DFT results

HSE gives Sn3InO (Pm-3m) a lowest optical phonon frequency at Γ (imaginary shown as negative) of -217.0 cm^-1. r2SCAN+D3(BJ)+SOC gives Y3ZnCu2 (P4/mmm) a volume per atom of 20.9 Å³/atom. r²SCAN predicts that NbMoN (Pmn2_1) has a volume per atom of 12.8 Å³/atom. GGA-PBEsol gives InAu2Bi (Pm) (remark: without LO-TO splitting) a highest phonon wavenumber at q = 0 (without LO–TO splitting) of 121 cm^-1. r²SCAN gives FrLuSe2 (R-3m) a lowest optical phonon frequency at Γ (imaginary shown as negative) of 43.81 cm^-1, a mean clamped-ion dielectric constant of 5.297, a static refractive index n(0) averaged over directions of 2.301 and a refractive index difference ne − no of -0.118. SCAN predicts that WVSi2 (P-6m2) has a ΔEf of -0.10 eV per atom. HSE03+SOC predicts that TiTaNi2Al4 (Pmm2) (-2% uniaxial strain along [001]) has a volume per atom of 14.2 Å³/atom. LDA predicts that niobium disulfide (R-3m) (-1.5% biaxial strain in the (0001) plane, other dimensions held) has a mean density of states in a window of roughly ±0.2 eV centred on EF of 0.573 states/eV per atom and a mean Fermi velocity ⟨vF⟩ of 4.520 10⁵ m/s. r2SCAN+SOC predicts that Pt5Au (P4/mmm) (-1.2% biaxial strain in the (001) plane) (remark: doubtful) has an E(ε) − E(0) of 3.101 meV/atom. Experiment gives CdO (Fm-3m) a smallest direct gap of 2.35 eV (295 K). rSCAN gives cadmium oxide (R3m) (remark: doubtful: the gap is so narrow that the bands may be crossed or inverted) a computed smallest valence-to-conduction band gap at the same k-point of 0.102 eV. PET-OMAD-S (machine-learned potential) predicts that Hf2ZrRh (P4/mmm) has a compression modulus of 119 GPa. HSE gives tin monophosphide (C2/m) a computed smallest valence-to-conduction band gap at the same k-point of 0.795 eV. M08-SO predicts that LiMgH3 (R3c) (+0.75% shear strain between [11-20] and [1-100]) has a computed smallest valence-to-conduction band gap at the same k-point of 8.016 eV. GGA-PBEsol predicts that MgNi3S4 (P-43m) has a volume per atom of 16.4 Å³/atom. PET-OMat-S (machine-learned potential) gives Hg8S6SeTe (R3m) a compression modulus of 45 GPa. SevenNet-l3i5+D3(BJ) (machine-learned potential) gives Ca2ZnO2ClBr (I4mm) a single-crystal elastic constant C44 of 25.46 GPa, an isotropic Poisson ratio (VRH) of 0.259, a longitudinal sound speed in the polycrystalline material of 4.969 km/s, a polycrystalline transverse sound velocity of 2.834 km/s and a Debye temperature derived from elastic moduli of 363.0 K. PET-OMat-S (machine-learned potential) predicts that Ba2ScO3F (P4/nmm) (-0.8% uniaxial strain along [001]) has a volume per atom of 17.3 Å³/atom. HSE predicts that RbMgBi (P4/nmm) (-2.25% biaxial strain in the (110) plane, other dimensions held) has a mean NN distance of 3.215 Å, a shortest center-to-vertex distance in the Rb coordination polyhedron of 3.686 Å and a longest center-to-vertex distance in the Rb coordination polyhedron of 3.884 Å. HSE gives K3TaSeTe3 (R3m) (+2.4% uniaxial strain along [1-100], other dimensions held) a lowest optical phonon frequency at Γ (imaginary shown as negative) of 38.71 cm^-1. r²SCAN predicts that MoNi5 (Cmmm) has a volume per atom of 11.2 Å³/atom. HSE gives CsBa2TlI6 (R3) a computed smallest valence-to-conduction band gap at the same k-point of 4.852 eV. GGA-PBEsol gives Au2SbAsS4 (P1) (remark: doubtful) a mean clamped-ion dielectric constant of 10.60 and a static refractive index n(0) averaged over directions of 3.256. GGA-PBEsol gives Gd2Ru3Pt (R-3m) a polycrystalline transverse sound velocity of 2.155 km/s and a Debye temperature derived from elastic moduli of 277.5 K. Experiment gives unstrained GaP (F-43m) a thermal conductivity of 77 W/(m K) (300 K, handbook value). Experiment gives unstrained GaP (zincblende, F-43m) a thermal conductivity of 110 W/(m K) (298 K). PET-MAD-S 1.6 (machine-learned potential) predicts that wurtzite gallium phosphide (P6_3mc) (+1.5% biaxial strain in the (11-20) plane) has an isotropic average of the lattice thermal conductivity tensor at 300 K of 79.10 W m⁻¹ K⁻¹, a κL (⊥ c, 300 K) of 81.81 W m⁻¹ K⁻¹, a lattice thermal conductivity κL along c at 300 K of 73.69 W m⁻¹ K⁻¹ and an isotropic average of the lattice thermal conductivity tensor at 300 K in the absence of isotopic disorder of 84.54 W m⁻¹ K⁻¹.